Simulation summary

Q: What does DFT-HSE06 give for the (010) surface of LaYNiCu (Amm2) (7.5 Å film)?
A: The theoretical band gap Eg is 0.0 eV.

Task: estimate the DFT-PBEsol result for a slab model of the (110) surface of MnFe₂Ge (about 8 Å thick, with Co for the outermost Fe).
Answer: E_vac − EF 4.8 eV

Task: estimate the PET-OMat-S+D3(BJ) (machine-learned potential) result for the point defect Sb_Se (site 2 of 2) in orthorhombic ordered Cd₀.₄Hg₀.₆S₀.₆Se₀.₄ (Imm2) (1 in 6).
Answer: substitutional energy 1.7 eV

Task: estimate the DFT-r2SCAN result for the point defect Sb_Mo in monoclinic ordered W₀.₅Mo₀.₅O₂ (C2/m) (1 in 6) (remark: doubtful).
Answer: substitutional energy 4.3 eV

Measurements on VO2 (P21/c) find a volume of 9.84 Å³/atom (diffraction).
Q: What does DFT-r2SCAN give for monoclinic VO₂ (C2/m)?
A: The volume is 10 A^3/atom.

Q: What does DFT-PBEsol give for the point defect Co_Cu in tetragonal Ag₂CuVTe₄ (P4̄2m) (1 in 4)?
A: The substitutional energy is 0.5 eV.

Task: estimate the DFT-r2SCAN result for the point defect Ru_Ge in tetragonal Mg₂GeO₄ (I4₁/amd) (1 in 4).
Answer: theoretical energy of the lowest unoccupied state relative to the highest occupied state 1.014 eV

Q: What does DFT-PBEsol give for the point defect Fe_Au in body-centered cubic Au (1 in 32) (remark: doubtful)?
A: The net μ_spin per cell is 3.129 μ_B.

Q: What does DFT-r2SCAN give for the point defect B_N (site 1 of 6) in triclinic Hf₃Zr₄CN₆ (P1) (1 in 12)?
A: The a is 3.252 Å, the lattice parameter b is 5.640 Å, the lattice parameter c is 9.753 Å, the mean distance between the dopant and its 6 nearest neighbours is 2.295 Å and the ΔV/V (per-atom volumes) is 1.387 %.

Q: What does GFN1-xTB (tight binding) give for monoclinic Mo₃S₂Se₄ (Cm) (remark: doubtful: it relaxed to a cell whose proportions differ from the given one's by over 8%)?
A: The hole conductivity effective mass (directional harmonic mean) is 1.218 m0.

Q: What does r²SCAN+rVV10 give for the point defect Bi_Mo (site 2 of 3) in orthorhombic ordered MoSe₁.₅Te₀.₅ (Imm2) (12.5% Bi) (remark: doubtful)?
A: The net μ_spin per cell is 1 μ_B and the largest single-site spin moment (m_max) is 0.371 μ_B.

Task: estimate the SevenNet-l3i5 (machine-learned potential) result for the (010) facet of orthorhombic NiGe (Pnma) (6.9 Å film).
Answer: surface formation energy 1.2 J/m^2